{"compound": "Tl2CdSiTe4", "space_group": "I-42m", "method": "HSE06 with spin-orbit coupling", "computed band gap [eV]": 0.83}
{"compound": "CaWAs2", "space_group": "P63/mmc", "method": "HSE06", "computed band gap [eV]": 0.35}
{"compound": "2H-MoSeS", "space_group": "P63mc", "method": "HSE06", "computed band gap [eV]": 1.36, "lab value": "MoSeS (P3m1): band gap 1.96 eV (film, 1 layer, 13 K, scanning tunnelling spectroscopy)"}
{"compound": "CsTaB2O6", "space_group": "Cm", "method": "PBE0", "computed band gap [eV]": 5.80}
{"compound": "Sc3InO", "space_group": "Pm-3m", "method": "r2SCAN", "computed band gap [eV]": 0.00}
{"compound": "Zr2S", "space_group": "Pnnm", "method": "r2SCAN+rVV10", "computed band gap [eV]": 0.00}
{"compound": "orthorhombic ZnSnN2", "space_group": "Pna21", "method": "HSE06", "computed band gap [eV]": 1.36}
{"compound": "Tl2Te2Se", "space_group": "Pnma", "method": "G0W0 with spin-orbit coupling", "computed band gap [eV]": 0.98}
{"compound": "NaCaBi", "space_group": "Pnma", "method": "HSE06+D3", "computed band gap [eV]": 1.09}
{"compound": "LiSbSe2", "space_group": "Fd-3m", "method": "HSE06", "computed band gap [eV]": 1.57}
{"compound": "KCuZrTe3", "space_group": "Cmcm", "method": "HSE06", "computed band gap [eV]": 0.23}
{"compound": "AgH2F3", "space_group": "Immm", "method": "r2SCAN+D4", "computed band gap [eV]": 2.46}
{"compound": "K3ICl4", "space_group": "P-3m1", "method": "r2SCAN", "computed band gap [eV]": 2.26}
{"compound": "NaCaAs", "space_group": "P4/nmm", "method": "r2SCAN", "computed band gap [eV]": 1.50}
{"compound": "CeThPoO6", "space_group": "Cm", "method": "HSE06", "computed band gap [eV]": 2.97}
{"compound": "CsBiS2", "space_group": "R-3m", "method": "G0W0 with spin-orbit coupling", "computed band gap [eV]": 1.68, "lab value": "CsBiS2 (γ): band gap 1.1 eV"}
{"compound": "WTe2O7", "space_group": "Pmn21", "method": "G0W0 with spin-orbit coupling", "computed band gap [eV]": 4.81}
{"compound": "RbSbS2", "space_group": "C2/c", "method": "HSE06", "computed band gap [eV]": 2.42}
{"compound": "BaLa2PdO5", "space_group": "P4/mbm", "method": "HSE06", "computed band gap [eV]": 4.27}
{"compound": "CsAgTe", "space_group": "Pnma", "method": "HSE06+D3", "computed band gap [eV]": 1.76}
{"compound": "InZrTaN4", "space_group": "Ima2", "method": "HSE06", "computed band gap [eV]": 1.79}
{"compound": "Sn2O3", "space_group": "Pmn21", "method": "LDA", "computed band gap [eV]": 1.32}
{"compound": "Cs2SnS3", "space_group": "Cmcm", "method": "r2SCAN+rVV10", "computed band gap [eV]": 1.59}
{"compound": "AlHf2N3", "space_group": "R3m", "method": "r2SCAN+rVV10", "computed band gap [eV]": 0.00}
{"compound": "rhombohedral BiI3", "space_group": "R-3", "method": "HSE06", "computed band gap [eV]": 3.09, "lab value": "band gap 1.78 eV (rhombohedral, indirect)"}
{"compound": "Ba3MgGeN4", "space_group": "Pnna", "method": "HSE06", "computed band gap [eV]": 2.38}
{"compound": "Zr4OsCu", "space_group": "I422", "method": "r2SCAN", "computed band gap [eV]": 0.00}
{"compound": "RaBa3Nb2O9", "space_group": "P63/m", "method": "r2SCAN+rVV10", "computed band gap [eV]": 4.07}
{"compound": "KPbF3", "space_group": "R3c", "method": "HSE06", "computed band gap [eV]": 5.34}
{"compound": "GeO2", "space_group": "Pna21", "method": "HSE06", "computed band gap [eV]": 5.67, "lab value": "GeO2 (rutile, P42/mnm): band gap 4.68 eV"}
{"compound": "TlBiS2", "space_group": "R3m", "method": "HSE06", "computed band gap [eV]": 1.13, "lab value": "TlBiS2 (R-3m): band gap 0.4 eV"}
{"compound": "Sr2RhIr3", "space_group": "R-3m", "method": "PBEsol", "computed band gap [eV]": 0.00}